With LDA, we obtain for rhombohedral Cd₃Hg₄Se₂Te₅ [R3m] (remark: doubtful: it includes the strain energy of another functional's geometry) an energy of formation of -0.24 eV per atom.
Calculations on monoclinic Zn₂Mg₂Se₃Te [C2] with MACE-MPA-0 (machine-learned potential) yield a volume of 27.0 Å³ per atom.
With r2SCAN, we obtain for cubic Cu₇Si [Fm-3m] (+1% uniaxial strain along [110]) (remark: without LO-TO splitting) a top optical phonon of 287 cm⁻¹.
With r²SCAN+SOC, we obtain for orthorhombic Ni₂Nb₃Ta [Amm2] a density of states within about 0.2 eV of the Fermi level of 0.801 states/eV per atom.
With MS1, we obtain for cubic N₂H₈AtCl [F-43m] a mean electron mass of 0.32 electron masses.
With PBEsol, we obtain for Y3AlN4 [R3m] (on the lattice of In3AlN4) (remark: without LO-TO splitting) a top optical phonon of 837 cm⁻¹.
With r2SCAN, we obtain for trigonal SnGe₆Si [P3m1] (at 1 GPa) a volume of 23.6 Å³ per atom.
Calculations on rhombohedral AlGa₂B₂P₅ [R3m] with r2SCAN yield a volume of 16.8 Å³ per atom.
Calculations on LaLuCo2Si2 [Imma] with r2SCAN yield a lowest optical phonon at the zone centre (negative if imaginary) of 91.56 cm⁻¹.
With r²SCAN0, we obtain for monoclinic Rb₂GeF₂Cl₄ [C2/m] a computed band gap of 5.87 eV.
With PBEsol, we obtain for rhombohedral Li₂NaSbBr₆ [R-3] an elastic constant C13 of 6.88 GPa, an elastic constant C33 of 16.16 GPa, an elastic constant C44 of 5.72 GPa, a Poisson's ratio (Hill average) of 0.258, a longitudinal speed of sound in a polycrystal of 2.557 km/s and a transverse speed of sound in a polycrystal of 1.461 km/s.
With r2SCAN, we obtain for tetragonal AgCsPo [P4/nmm] (+3% biaxial strain in the (001) plane) an energy relative to the unstrained cell of 5.977 meV/atom and a mean in-plane stress, positive in tension of 0.844 GPa.
With optB88-vdW, we obtain for Ni₂SiO₄ spinel (+0.8% biaxial strain in the (110) plane) a net moment of 0.57 μB per atom.
With r2SCAN, we obtain for Cs5H3F2 [C2/m] a shortest distance from Cs to its first shell of neighbours of 3.029 Å and a longest distance from Cs to its first shell of neighbours of 3.175 Å.
Calculations on cubic ZrAg₃KSe₄ [P-43m] with PBEsol yield a lowest optical phonon at the zone centre (negative if imaginary) of 40.49 cm⁻¹, a mean electronic relative permittivity of 5.542, a long-wavelength refractive index (mean over directions) of 2.354 and a birefringence (extraordinary less ordinary index) of 0.000.
Calculations on orthorhombic Cu₂SiO₃ [Cmc2₁] with rVV10 yield a computed band gap of 1.20 eV.
Calculations on monoclinic YAlO₃ [P2₁/m] with r²SCAN+D3(BJ) yield a volume of 13.5 Å³ per atom. Experimentally, YAlO3 (P63/mmc) has a volume of 12.34 Å³/atom (diffraction).
Calculations on rhombohedral Al₄GaAsSb₄ [R3m] (-3% biaxial strain in the (0001) plane) with PBEsol yield a lattice constant a of 4.162 Å, a lattice constant c of 53.39 Å, a density of 4.600 g/cm³, a mean distance to the nearest neighbour of 2.564 Å, a shortest distance from Al to its first shell of neighbours of 2.457 Å and a longest distance from Al to its first shell of neighbours of 2.655 Å.
Calculations on chalcopyrite MgSiAs₂ with PET-MAD-S 1.6+D3(BJ) (machine-learned potential) yield a volume of 23.1 Å³ per atom.
Calculations on orthorhombic Nb₃HfN₄ [Pmm2] with HSE06 yield a density of states within about 0.2 eV of the Fermi level of 0.319 states/eV per atom.
Calculations on monoclinic SrBa₂P₂O₆ [C2/m] (on the lattice of Ba2SrB2O6) with HSE06 yield a computed smallest direct gap of 0.965 eV.
With PBEsol, we obtain for NbWSi2C4 [P3m1] a lowest optical phonon at the zone centre (negative if imaginary) of 80.10 cm⁻¹.
With HSE06, we obtain for trigonal Zn₂HgCa₃Te₆ [P3m1] a density of 4.512 g/cm³, a mean distance to the nearest neighbour of 2.824 Å, a lattice constant a of 4.653 Å, a lattice constant c of 23.89 Å and a mean distance from the Ca site to its 4 nearest neighbours of 3.015 Å.
Calculations on orthorhombic GaCuNi [Amm2] with r2SCAN yield a density of 7.607 g/cm³, a mean distance to the nearest neighbour of 2.403 Å, a lattice constant a of 4.047 Å, a lattice constant b of 5.012 Å, a lattice constant c of 8.264 Å and a mean distance from the Cu site to its 10 nearest neighbours of 2.583 Å.
Calculations on HfZr2CN2 [Immm] with PET-OMat-S (machine-learned potential) yield an energy of formation of -1.57 eV per atom.
With PBEsol, we obtain for tetragonal Al₄PAs₂Sb [P-4m2] a mean electron mass of 0.28 electron masses.
With SevenNet-l3i5 (machine-learned potential), we obtain for tetragonal ZnCu₂SiO₄ [I-4] an energy of formation of -1.40 eV per atom.
Calculations on hexagonal Al₃Ti₄ [P6/mmm] with r²SCAN+SOC yield a volume of 16.2 Å³ per atom.
With PET-OMat-S (machine-learned potential), we obtain for tetragonal Tl₃CuAs₂Se₂ [P-4m2] a shear modulus (Hill average) of 18.75 GPa, a Young's modulus (Hill average) of 49.11 GPa, an elastic constant C11 of 74.64 GPa, an elastic constant C12 of 20.52 GPa, an elastic constant C13 of 35.60 GPa and an elastic constant C33 of 54.88 GPa.
Calculations on orthorhombic InScN₂ [Pmmn] with HSE06 yield a computed smallest direct gap of 3.135 eV.
With DD-r²SCANH, we obtain for trigonal CdScCsI₆ [P312] a computed band gap of 4.39 eV.
With PET-MAD-S 1.6 (machine-learned potential), we obtain for triclinic InSrF₅ [P-1] an energy of formation of -3.32 eV per atom.